- orthorhombic copper(II) sulfide (space group Cmcm, #63): r2SCAN+rVV10, from the optical spectrum plasma frequency of the Drude term 3.46 eV; vs measured: CuS (P63/mmc): plasma energy = 4.5 eV (nanostructure, Drude fit)
- AlTi4N5 (aluminum titanium nitride) (space group I4/mmm, #139): r2SCAN, from the optical spectrum plasma frequency of the Drude term 6.27 eV
- Be2Al7C (space group P-3m1): r2SCAN, from the optical spectrum plasma frequency of the Drude term 9.00 eV
- intermetallic Sr2Cd2Zn (space group Immm, #71): r2SCAN, from the optical spectrum plasma frequency of the Drude term 4.23 eV
- HfMoSi (hafnium molybdenum silicide) (space group P-62m, #189): r2SCAN, from the optical spectrum plasma frequency of the Drude term 2.58 eV
- zirconium tritelluride (space group P21/m, #11), wavelength: 633, thickness: 10: r2SCAN, from the optical spectrum plasma frequency of the Drude term 4.02 eV
- YPtSi (yttrium platinum silicide) (space group Pnma, #62): r2SCAN, from the optical spectrum plasma frequency of the Drude term 4.15 eV
- LuCoNi3P2 (lutetium cobalt nickel phosphide) (space group Pmn21, #31), wavelength: 633, thickness: 10: PBEsol, from the optical spectrum plasma frequency of the Drude term 2.64 eV
- intermetallic MgTiPd2 (space group Fm-3m, #225): r2SCAN, from the optical spectrum plasma frequency of the Drude term 4.91 eV
- ordered LiHg0.5Zn0.5 (space group F-43m, #216): r2SCAN+rVV10, from the optical spectrum plasma frequency of the Drude term 7.79 eV
- Cu3Te2Se (space group Pmmn, #59): r2SCAN+rVV10, from the optical spectrum plasma frequency of the Drude term 3.88 eV
- CaB3C3 (space group P-62m), wavelength: 532, thickness: 10: PBEsol, from the optical spectrum plasma frequency of the Drude term 4.40 eV
- IST (space group I4/mmm, #139): r2SCAN+rVV10, from the optical spectrum plasma frequency of the Drude term 5.83 eV
- intermetallic BaAcIn6 (space group Fm-3m, #225), wavelength: 633, thickness: 10: PBE, from the optical spectrum plasma frequency of the Drude term 5.07 eV
- HgScO2 (mercury scandium oxide) (space group R-3m, #166): r2SCAN+rVV10, from the optical spectrum plasma frequency of the Drude term 3.32 eV
- Hf4N5 (hafnium nitride) (space group I4/m, #87): r2SCAN, from the optical spectrum plasma frequency of the Drude term 3.74 eV
- KZn4SnAs2 (potassium zinc tin arsenide) (space group R-3m, #166), wavelength: 633, thickness: 10: PBEsol, from the optical spectrum plasma frequency of the Drude term 3.77 eV
- PdAuAl4 (space group R-3m): r2SCAN, from the optical spectrum plasma frequency of the Drude term 8.05 eV
- TlPbTe2F2 (space group P4mm, #99): r2SCAN+rVV10, from the optical spectrum plasma frequency of the Drude term 5.67 eV
- YNiTe4 (yttrium nickel telluride) (space group P4/nmm, #129): r2SCAN+rVV10, from the optical spectrum plasma frequency of the Drude term 4.82 eV
- NaPtB (sodium platinum boride) (space group Pbam, #55), wavelength: 413, thickness: 10: r2SCAN, from the optical spectrum plasma frequency of the Drude term 4.30 eV
- intermetallic CaPdCd2 (space group Cmcm, #63): r2SCAN, from the optical spectrum plasma frequency of the Drude term 5.16 eV
- Sr2C6P (space group P-3m1, #164): r2SCAN+rVV10, from the optical spectrum plasma frequency of the Drude term 3.95 eV
- intermetallic PdPb2 (space group Fm-3m, #225): r2SCAN, from the optical spectrum plasma frequency of the Drude term 7.26 eV
- NbZn2Al (space group P4/mmm): r2SCAN, from the optical spectrum plasma frequency of the Drude term 4.90 eV
- intermetallic YPt2Ga2 (space group I4/mmm, #139), wavelength: 633, thickness: 10: PBE, from the optical spectrum plasma frequency of the Drude term 5.95 eV
- LuB2C2 (space group P4/mbm, #127): r2SCAN, from the optical spectrum plasma frequency of the Drude term 5.31 eV
- YCBr (space group C2/m, #12), wavelength: 633, thickness: 10: PBE, from the optical spectrum plasma frequency of the Drude term 3.43 eV
- zirconium carbosulfide MAX phase: r2SCAN+rVV10, from the optical spectrum plasma frequency of the Drude term 3.30 eV
- LuHCl (space group R-3m, #166): r2SCAN+rVV10, from the optical spectrum plasma frequency of the Drude term 1.64 eV
- HgMo6S8 (space group R-3): r2SCAN, from the optical spectrum plasma frequency of the Drude term 1.72 eV
- LuY2C6 (lutetium yttrium carbide) (space group I4/mmm, #139): r2SCAN, from the optical spectrum plasma frequency of the Drude term 7.03 eV